DFT results

NbCuZn₁₁ [C2/m]
functional: r²SCAN
average Nb Bader charge: 0.93 e
average Cu Bader charge: -0.30 e
average Zn Bader charge: -0.06 e

Fe₄B₃ [C2/c]
functional: r²SCAN
B0: 210 GPa

fergusonite LaNbO4 [C2/c]
functional: GW (G0W0@r2SCAN)
calculated bandgap energy: 5.84 eV
lab value: optical gap 4.35 eV (from a fit that allows for excitons, at an unstated temperature, by diffuse reflectance, on a powder)

AgRh(PO₄)₂ [P-1]
functional: r²SCAN
magnetic moment at the Ag site: 0.47 μB
magnetic moment at the Rh site: 0.46 μB